Simulation summary

PBEsol run on spinel CoFe2O4 (Fd-3m), at 1.5 GPa (remark: doubtful: two programs disagree under PBEsol) finished: net magnetic moment μ = 0.71 μB per atom [expt.: CoFe2O4 (inverse spinel, Fd-3m) at ambient pressure: saturation moment per atom 0.529 μB (extrapolated to 0 K)]
PBEsol run on FeCu2Al4 (R-3m), ordered R-3m structure with 100% unlike-atom pairs finished: V/N = 13.5 Å³ per atom
SevenNet-l3i5 (machine-learned potential) run on ordered Hf0.5Ti0.5NiSi (Amm2), (001)-plane biaxial strain: +1.5% (remark: doubtful: it relaxed to a cell whose proportions differ from the given one's by over 8%) finished: strain energy per atom = 3.575 meV/atom, average of the two in-plane principal stresses (tension taken as positive) = 2.602 GPa
optPBE-vdW run on Fe7Co2 (P-3m1), (0001) biaxial strain, ε∥ = +1.5%, ε⊥ = 0 finished: electronic DOS in a window of about ±0.2 eV centered on the Fermi energy = 0.512 states/eV per atom, spin polarisation in the vicinity of the Fermi level = -17.48 %, maximum spin magnetic moment on a single atom = 2.632 μB, strain energy per atom = 6.494 meV/atom, average of the two in-plane principal stresses (tension taken as positive) = 6.216 GPa
r2SCAN run on ordered K2CuP0.5Sb0.5 (Amm2) finished: bulk elastic modulus = 23 GPa
MACE-MPA-0 (machine-learned potential) run on Pb3SnCd2Te6 (P-3m1), ordered P-3m1 structure with 17% unlike-atom pairs finished: bulk elastic modulus = 41 GPa
PET-MAD-S 1.6+D3(BJ) (machine-learned potential) run on C3H5Cl5NNb (Pna2_1) finished: V/N = 17.4 Å³ per atom [expt.: volume 18.20 Å³/atom (293 K, diffraction)]
SevenNet-l3i5 (machine-learned potential) run on ordered Ca3Sn0.5Si0.5O (P4/mmm), (110)-plane biaxial strain: -1.2% finished: strain energy per atom = 2.193 meV/atom, average of the two in-plane principal stresses (tension taken as positive) = -1.383 GPa
r2SCAN run on Sr2CuWO6 (I4/m) finished: lattice parameter a = 5.388 Å, lattice parameter c = 8.604 Å, density = 6.895 g/cm^3, mean NN distance = 2.071 Å, smallest first-neighbour distance of strontium = 2.638 Å, longest Sr–neighbour distance in the first coordination sphere = 2.704 Å [expt.: a = 5.429, c = 8.416 Å (300 K, neutron powder diffraction)]
r2SCAN run on Pt2CuAl (P4/mmm) finished: formation enthalpy = -0.75 eV atom⁻¹
r2SCAN run on SrCoNiP2 (F222), F222 atomic arrangement finished: electronic DOS in a window of about ±0.4 eV centered on the Fermi energy = 0.581 states/eV per atom, spin polarisation in the vicinity of the Fermi level = -0.20 %, maximum spin magnetic moment on a single atom = 0.962 μB, relative energy E_rel (reference: I-4m2 ordering) = -1.181 meV/atom
MS-PBEl run on MoRu8 (I4/mmm) (remark: doubtful: it includes the strain energy of another functional's geometry) finished: formation enthalpy = 0.10 eV atom⁻¹
HSE06 run on CaCu2O3 (Pmmn), +1.5% strain applied along the [100] axis finished: electronic DOS in a window of about ±0.4 eV centered on the Fermi energy = 0.202 states/eV per atom, strain energy per atom = 1.360 meV/atom, axial stress under uniaxial loading (tensile positive) = 2.373 GPa
PBEsol run on cubic K2SnCl6, -0.75% strain applied along the [110] axis finished: theoretical minimum direct band gap = 2.316 eV
EAM (force field) run on PtAg3 (Pm-3m), applied [001]–[110] shear of +3.6% finished: strain energy per atom = 4.149 meV/atom, shear stress = 2.316 GPa
PBEsol+D3 run on ordered Ba0.25Sr0.25Ca0.5S2 (P422) finished: hole eff. mass (directional harmonic avg.) = 0.467 mₑ
r2SCAN run on C7H5P (Pc) finished: me* = 2.35 mₑ
MACE-MPA-0 (machine-learned potential) run on Co3GaC (Pm-3m) finished: Hill shear modulus = 91.82 GPa, Young's modulus E in the Hill approximation = 240.4 GPa, C11 = 389.8 GPa, C12 = 119.9 GPa, C44 = 70.64 GPa, Poisson's ratio (Hill) = 0.309
r2SCAN run on Ba2La2ZnW2O12 (R-3) finished: hole eff. mass (directional harmonic avg.) = 2.692 mₑ
PBEsol run on ordered K2Na0.5Li0.5BP2 (Cm), P = 1 GPa finished: hole eff. mass (directional harmonic avg.) = 1.035 mₑ, 50th-percentile optical transition energy = 4.005 eV
GFN1-xTB (tight binding) run on Ti3NiS6 (R-3), (0001)-plane biaxial strain: -0.8% (remark: doubtful: it relaxed to a cell whose proportions differ from the given one's by over 8%) finished: strain energy per atom = 0.247 meV/atom, average of the two in-plane principal stresses (tension taken as positive) = -0.815 GPa
mBEEF run on ScTi2VO6 (R3), R3 order with 88% unlike pairs finished: electronic DOS in a window of about ±0.4 eV centered on the Fermi energy = 0.424 states/eV per atom, spin polarisation in the vicinity of the Fermi level = 79.47 %, maximum spin magnetic moment on a single atom = 2.448 μB
SevenNet-l3i5 (machine-learned potential) run on VSn (P6/mmm), +1% biaxial strain in the (10-10) plane finished: strain energy per atom = 2.120 meV/atom, average of the two in-plane principal stresses (tension taken as positive) = 1.702 GPa
HSE12 run on Mn6C2O (P-421m) finished: electronic DOS in a window of about ±0.4 eV centered on the Fermi energy = 0.261 states/eV per atom, spin polarisation in the vicinity of the Fermi level = -32.70 %, maximum spin magnetic moment on a single atom = 3.825 μB